Calculated properties

crystal, symmetry, experiment, method, result
SrY4S5, No. 12, -, DFT-r2SCAN, VLT (10 nm film) 79 %; hyperbolic window width 0.10 eV; mean interband ε″ (800–2500 nm) 24
AgNpCl6, C2/m, -, DFT-HSE06, theoretical smallest direct gap 0.58 eV
KBe2B2O4(BO3), No. 31, -, r2SCAN with spin–orbit coupling, spin splitting of the valence band 3 meV; magnitude of the conduction-band spin splitting 0.00 meV
Ca8Zn2Ga, No. 12, -, DFT-r2SCAN, elastic modulus c44 18.3 GPa; elastic modulus c55 8.8 GPa; elastic modulus c66 14.5 GPa; elastic modulus c15 -5.1 GPa; elastic modulus c25 -0.8 GPa; elastic modulus c35 0.5 GPa
LaPt3Ga4, No. 123, -, DFT-r2SCAN, lanthanum electric field gradient (Vzz) 12.4 ×10²¹ V/m²; ηQ(La) 0.00; La quadrupolar coupling constant CQ (absolute value) 61.8 MHz; position of the highest-frequency peak in the lanthanum NQR spectrum 13.2 MHz; gallium electric field gradient (Vzz) -1.80 ×10²¹ V/m²; ηQ(Ga) 0.45
Zr2Cu3AuAl2, No. 156, -, DFT-r2SCAN, lightness (L*) 76; a* (CIELAB colour) 0.00; b* (CIELAB color) 0.00; C* (CIELAB color) 1
germanium telluride, No. 63, -, r2SCAN+rVV10, minimum germanium–tellurium bond distance d_min 2.70 Å
Ba3Zn4Ga2, No. 12, -, DFT-r2SCAN, 4p orbital population per Ga atom (occupied states) 3.5; occupied Ga 4p band centre relative to EF -1.43 eV
Y2MnCo3Ge4, No. 115, -, DFT-r2SCAN, largest spin magnetic moment in an atom-centered sphere 3.65 μB
Ba2ScCl7, No. 4, -, r2SCAN+rVV10, bulk modulus B0 28 GPa
YZr4Zn5, P4/mmm, -, DFT-r2SCAN, avg. Bader charge (Y) 1.41 e; avg. Bader charge (Zr) 1.10 e; avg. Bader charge (Zn) -1.16 e
Ca6CuAg3, No. 11, -, DFT-r2SCAN, ⟨V_Bader⟩(Ca) 18.9 Å^3; ⟨V_Bader⟩(Cu) 39.8 Å^3; ⟨V_Bader⟩(Ag) 48.4 Å^3
K3Co2O4, No. 15, -, r2SCAN+U shifted to the HSE06 gap, b-axis refractive index at 589 nm 1.81; refractive index at 589 nm in a direction 6° from the a axis 1.93; n(589 nm) nearly ⊥ ab 2.22
Ti3O3N2, No. 36, -, DFT-r2SCAN, electron effective mass along the a axis 0.73 m0; electron m* (∥ b) 4.2 m0; electron effective mass along c 4.3 m0
C26H10F2N4S2, P-1, -, r2SCAN+rVV10, avg. Bader charge (C) 0.18 e; avg. Bader charge (H) 0.10 e; avg. Bader charge (N) -1.22 e; avg. Bader charge (S) 0.29 e; avg. Bader charge (F) -0.68 e
DyAgGe, P-62m, volume = 20.48 Å³/atom (diffraction), DFT-r2SCAN, average volume per atom 20.5 Å³ per atom
orthorhombic yttrium fluoride, No. 62, -, DFT-r2SCAN, ΔE(VB1–VB2) 0.00 eV
Rb3Cr(O2)4, I-42m, -, DFT-r2SCAN, formation enthalpy -1.26 eV atom⁻¹
C10H4F2, No. 14, -, r2SCAN+rVV10, average electron effective mass 2.00 m0
K3TmOs2O9, No. 164, -, DFT-r2SCAN, minimum osmium–oxygen bond distance d_min 1.87 Å; minimum thulium–oxygen bond distance d_min 2.18 Å; minimum potassium–oxygen bond distance d_min 2.78 Å
C12H12N6O2, No. 14, -, r2SCAN+rVV10, E_above_hull 353 meV/atom; energy of cohesion 4.84 eV atom⁻¹; mass per unit volume 1.55 g/cm³
Mg5Ag4Al, No. 123, -, DFT-r2SCAN, unscreened free-carrier plasma energy ħω_p 7.31 eV; minimum unscreened ħω_p over polarizations 7.04 eV; lowest plasmon excitation energy 9.00 eV; −ε1/ε2 at 633 nm 1.3; solar absorptivity of the opaque material 18 %; VLT (10 nm film) 21 %
Rh4BeSi2, P4/mmm, -, DFT-r2SCAN, average volume per atom 12.7 Å³ per atom
HgFe2Cl8, No. 12, -, r2SCAN+U+rVV10, magnetization M 0.00 μB/atom